Computed values

| Formula | Symmetry | Case | Method | Remark | Result | lab value |
|---|---|---|---|---|---|---|
| Mo7S13 | Pmma | - | r2SCAN+D4 | - | ρ 4.86 g/cm^3; ΔE vs. competing phases 74 meV per atom; DOS at the Fermi level 0.10 per eV per atom | - |
| trigonal B18BeMg11O39 | P3m1 | - | HSE06 | - | computed band gap Eg 6.81 eV | - |
| orthorhombic CaNi2O4 | Cmcm | - | r2SCAN | - | shear elastic modulus 82 GPa; elastic modulus 214 GPa | - |
| LuAuS2 | R-3m | P on S's site | r2SCAN, against HSE06's band edges | - | depth of the donor charge transition level from the CBM 2.29 eV; acceptor level position above Ev 0.92 eV; depth of the defect's deepest level from the nearer band edge 0.92 eV; acceptor-related photoluminescence band maximum ħω_max 1.40 eV; classical barrier for nonradiative carrier capture 1.23 eV | - |
| tetragonal Au2Se4SiZn | I-4 | (211)-oriented surface | r2SCAN | perhaps lowered by a distortion | γ_surf 0.17 J m⁻² | - |
| hexagonal ordered Ta0.25Nb0.75N | P-6m2 | (20-21)-oriented surface | r2SCAN | - | γ_surf 2.94 J m⁻² | - |
| rhombohedral Hg9Te | R3m | - | r2SCAN+rVV10 | - | ρ 11.33 g/cm^3; cohesive energy of the solid 0.91 eV/atom; DOS at the Fermi level 0.26 per eV per atom | - |
| cubic Be3La6O24Sc4Si3 | I-43d | - | HSE06 | - | computed smallest direct band-gap energy Eg,dir 4.59 eV; computed fundamental gap including spin–orbit effects 4.57 eV; ρ 5.14 g/cm^3; ΔE vs. competing phases 95 meV per atom | - |
| triclinic Ba18Bi11O48P | P1 | - | r2SCAN | - | ΔHf -2.03 eV/atom | - |
| Ba2La7As3Se4S2 | I4/mmm | - | r2SCAN | - | computed band gap Eg 0.00 eV | - |
| trigonal Be3Se4Zn | P3m1 | - | HSE06 | - | V/N 18.5 Å^3/atom | - |
| orthorhombic Ac3GeSe2 | Immm | (001)-oriented surface | r2SCAN | - | E_vac − EF 2.17 eV | - |
| orthorhombic Se5Ta | Cmcm | - | r2SCAN+D4 | - | exfoliation energy 14.6 meV/Å^2 | - |
| Ta2VO3(AsO4)3 | P2/c | - | r2SCAN+D4 | - | compression modulus 75 GPa | - |
| monoclinic N3PSi | Cc | - | QSGW with the vertex | - | Eg (QSGW with vertex corrections) 7.06 eV; minimum direct band gap from QSGW with vertex corrections 7.14 eV | - |
| orthorhombic CaGeN2 | Pca2_1 | - | r2SCAN+U ΔSCF, scaled to measurement | - | estimated energy of the first Ce³⁺ 4f–5d absorption band 2.40 eV | - |
| monoclinic C2NaO4Zr4 | P2/m | - | r2SCAN | - | ρ 5.16 g/cm^3; ΔE vs. competing phases 102 meV per atom; cohesive energy of the solid 6.92 eV/atom; DOS at the Fermi level 0.16 per eV per atom | - |
| monoclinic CuLiLu2Se4 | P2/m | - | r2SCAN+rVV10 | - | ΔHf -1.63 eV/atom | - |
| tetragonal C5NbZr4 | I4/mmm | H_i defect | r2SCAN | - | binding energy Eb of one inserted H atom -0.83 eV; relaxation volume Ω_rel of an interstitial hydrogen atom 2.8 Å^3; difference in total cell magnetic moment (with minus without one interstitial H atom) 0.00 μB | - |
| cubic Cl3CsSn | - | - | r2SCAN | - | computed band gap Eg 0.99 eV | band gap 2.83 eV (cubic perovskite, powder, 300 K, UV-visible diffuse reflectance) |
| orthorhombic CuRbSe | Pnma | - | r2SCAN+rVV10 | - | net magnetic moment μ 0.00 Bohr magnetons per atom | - |
| Na3BiO4 | P2/c | - | r2SCAN | - | ρ 5.48 g/cm^3; ΔE vs. competing phases -73 meV per atom; cohesive energy of the solid 3.64 eV/atom | - |
| rhombohedral HfO3Pb | R3c | (02-21)-oriented surface | r2SCAN+rVV10 | - | γ_surf 1.37 J m⁻² | - |
| rhombohedral Al9CuMg2Nb4Sc2Zr2 | R-3m | - | PBEsol | - | shear elastic modulus 74 GPa; elastic modulus 183 GPa | - |
| tetragonal As5B4Ga | I-4 | - | r2SCAN | - | ρ 5.32 g/cm^3; ΔE vs. competing phases 110 meV per atom; cohesive energy of the solid 4.27 eV/atom | - |
| orthorhombic Cd2Cu2GeS10Zn5 | Pmm2 | - | an optimally tuned hybrid with spin-orbit coupling | - | computed band gap Eg 1.26 eV | - |
| triclinic Al7In5S18 | P1 | (1-20)-oriented surface | r2SCAN | - | γ_surf 0.52 J m⁻² | - |
| In4Nb7Mo5O24 | Amm2 | - | r2SCAN | the magnetic order is undecided | net magnetic moment μ 0.02 Bohr magnetons per atom | - |
| Ni16Ge14BAs | Pm | (001) surface, no spin | r2SCAN | - | γ_surf 1.34 J m⁻² | - |
| tetragonal AsO5V | P4/n | - | HSE06 | - | computed smallest direct band-gap energy Eg,dir 3.90 eV; computed fundamental gap including spin–orbit effects 3.66 eV | - |
| orthorhombic S2Sr3Te | Immm | (130)-oriented surface | r2SCAN+rVV10 | - | γ_surf 0.49 J m⁻² | - |
| BaPdCu | P63/mmc | - | r2SCAN+rVV10 | - | ρ 6.93 g/cm^3; cohesive energy of the solid 3.90 eV/atom; DOS at the Fermi level 0.367 per eV per atom | - |